Computed values

La2AgF8 [C2/m] was studied in DFT (r2SCAN), where its formation enthalpy equals -3.50 eV per atom.
Within HISS, a (11-20)-oriented surface of Ra2AsI [R-3m] (9.8-Å-thick slab) is found to have a computed electronic band gap of 1.47 eV.
A (001)-oriented surface of Ti2Cr2C3 [C2/m] (4.8-Å-thick slab) was studied in DFT (r2SCAN) (remark: doubtful: the cells may be in different spin or electronic states, so their differences needn't come from the stated change), where its min. internuclear distance equals 1.837 Å.
The (11-20) surface of ErTlSe2 [R-3m] (4.1 Å film) was studied in DFT (r2SCAN), where its maximum local spin moment equals 2.961 μB.
A 2D slab of ZrGeSeTe3 [Cmc21] (2 monolayers) was studied in HSE06+D3, where its computed electronic band gap equals 1.32 eV.
SrRh2P2 [I4/mmm] was studied in DFT (r2SCAN), where its average DOS within approximately ±0.4 eV of the Fermi level equals 0.631 states/eV per atom.
celestine (SrSO4) [Pnma] was studied in MACE-MPA-0 (machine-learned potential), where its volume per atom equals 13.5 Å³/atom. When it is measured, the volume is 12.83 Å³/atom (diffraction).
Within PET-OMat-S (machine-learned potential), Fe6Pt3PdNi2 [P4/mmm] is found to have a stiffness matrix element C44 of 122.0 GPa and a Poisson's ratio νH in the Hill approximation of 0.059.
A (11-20)-oriented surface of SrMnTeO6 [P312] (7.6-Å-thick slab) was studied in r2SCAN+rVV10, where its computed electronic band gap equals 1.40 eV.
A substitutional S impurity at the O site (site 2 of 3) in AgInSe2O8 [C2/m] (1-in-32 replacement) was studied in DFT (r2SCAN), where its energy of substitution equals 1.60 eV.
Within DFT (r2SCAN), a (100)-oriented surface of NaNpCO5 [Pmn21] (4.9-Å-thick slab) is found to have a CBM depth below vacuum of 2.47 eV.
Within r2SCAN+SOC, a substitutional Cd impurity at the Mg site in Mg2Pt6B [Fm-3m] (1-in-8 replacement) (remark: doubtful: it includes the strain energy of another functional's geometry) is found to have an energy of substitution of 1.39 eV.